Computed values

Ir2FeHf (P4/mmm, tetragonal); r2SCAN (remark: doubtful: it relaxed to a cell whose proportions differ from the given one's by over 8%); E_f -0.67 eV/atom
Nb2CrCN2 (P-3m1, trigonal); MACE-MPA-0 (machine-learned potential) (remark: without LO-TO splitting); highest-frequency Γ mode without LO–TO splitting 453 cm-1
C22H12O4 (P-1, triclinic); SG4; computed VBM–CBM gap 1.91 eV
In2Ni12VTa (I4/mmm, tetragonal); PBEsol; E_f -0.25 eV/atom
Ne (Im-3m), +3% biaxial strain in the (001) plane; TASK (remark: doubtful); hole effective mass (harmonic mean over directions) 7.749 m_e
AlB2-type WB2; PET-OMat-S (machine-learned potential); compression modulus 265 GPa; vs expt.: WB2 (P63/mmc): bulk modulus 349 GPa (powder, ultrasonic)
TaLaBa2O6 (R-3, rhombohedral); BEEF-vdW; hole effective mass (harmonic mean over directions) 2.395 m_e
AlZr7N2 (Fm-3m, cubic); r2SCAN; compression modulus 145 GPa